Simulation summary

Crystal  Space group  Method  Mean atomic volume [Å³/atom]  measured
CaZn2  Imma, #74  r²SCAN  20.6  -
Fe3Al2Si4  Cmcm  r2SCAN0  12.6  volume = 12.81 Å³/atom (293 K, diffraction)